Simulation summary

orthorhombic SnCdS in #63 (under 1 GPa) was studied in r2SCAN+rVV10, where its a equals 3.998 angstrom, its lattice parameter b equals 12.50 angstrom, its c equals 5.677 angstrom, its mass density equals 6.160 g/cm^3, its nearest-neighbor distance averaged over all atoms equals 2.753 angstrom and its ⟨d⟩ from the Cd site to its 2 NNs equals 2.839 angstrom.
Within WC, hexagonal PbTe (lead telluride) in #194 (+1% [0001] uniaxial strain) is found to have an elastic strain energy of 0.400 meV atom⁻¹, a tension-positive uniaxial stress of 0.398 GPa and a median optical excitation energy of 2.147 eV.
Eu2STe in P4/mmm was studied in hybrid DFT (HSE06), where its maximum site-projected spin moment equals 6.709 μ_B.
Within SevenNet-l3i5 (machine-learned potential), La3Cu4Si4 in I-43m is found to have an average volume per atom of 19 Å³ per atom.
orthorhombic CoZrSi in #62 ((100)-plane biaxial strain: -1.5%) was studied in DFT (PBEsol), where its average volume per atom equals 14 Å³ per atom.
Al₂Ti₅C₃ MAX phase (+2% [112̄0] uniaxial strain) was studied in PET-OMAD-S (machine-learned potential), where its average volume per atom equals 13 Å³ per atom.
Within EAM (force field), tetragonal Ni₂CoFe in #139 ((001)-plane biaxial strain: -2.4%) is found to have an average volume per atom of 11 Å³ per atom.
Within r2SCAN-L, orthorhombic Ag₅Pt₃ in #65 is found to have a calculated band gap of 0.0 eV.
orthorhombic Li₂S (lithium sulfide) in #62 was studied in PBEsol+D3(BJ), where its polycrystalline transverse sound velocity equals 4.036 km/s and its θ_D^el equals 560.9 K.
Within hybrid DFT (HSE06), CaCoS2O8 in C2/m (+0.5% uniaxial strain along [100]) is found to have an average volume per atom of 13 Å³ per atom.
orthorhombic CuBiBaS₃ in #63 was studied in DFT (r2SCAN) (remark: doubtful), where its m_e* equals 0.39 m0.
orthorhombic Sc₄CSeS₂ in #67 was studied in r2SCAN+D3(BJ)-ATM, where its density of states within about 0.4 eV of the Fermi energy equals 0.350 states/eV per atom and its energy relative to the I4/mmm ordering equals 13.60 meV atom⁻¹.
rhombohedral Cd₂Mg₃S₅ in #160 was studied in rev-vdW-DF2, where its formation energy equals -1.2 eV/atom.
Within PET-OMat-S (machine-learned potential), rhombohedral Ti₂W₃Si₂C₇ in #160 (-1% [0001] uniaxial strain) is found to have an average volume per atom of 12 Å³ per atom.
Within DFT (PBEsol), rhombohedral RuFeK₂O₆ in #160 is found to have a magnetic moment of 0.1 μB per atom.
Within DFT (PBEsol), trigonal Eu₂CN₂O₂ in #164 is found to have an a of 3.781 angstrom, a c of 8.216 angstrom, a mass density of 6.137 g/cm^3 and a nearest-neighbor distance averaged over all atoms of 1.829 angstrom. When Eu2CN2O2 (P-3m1) is measured, a = 3.805, c = 8.252 Å (powder X-ray diffraction).
monoclinic C₁₈H₁₀Cl₂O₂S₂ in #14 was studied in HSE06+D3, where its calculated band gap equals 1.9 eV.
Within LDA+U, Rb2UF6 in P-62m is found to have a maximum site-projected spin moment of 1.675 μ_B.
Within SCAN+rVV10, Mo2Si3 in P-4c2 is found to have a density of states within about 0.4 eV of the Fermi energy of 0.546 states/eV per atom.
Within DFT (PBEsol), orthorhombic AgNiRu₂Co₂ in #38 is found to have a formation energy of 0.3 eV/atom.
Within GW (G0W0@r2SCAN), CuSnCl3 in Pm is found to have a calculated lowest direct band-gap energy E_dir of 2.981 eV.
Within LAK, orthorhombic Nb₂HfTi₃GeSi₂ in #38 is found to have a calculated band gap of 0.0 eV.
Within WC, RbInS2 in R-3m is found to have an average volume per atom of 25 Å³ per atom. As measured, RbInS2 (C2/c) has a volume of 29.33 Å³/atom (diffraction).
Within HSE06+D3(BJ), trigonal Sn₃TiSSe₇ in #156 is found to have a formation energy of -0.6 eV/atom.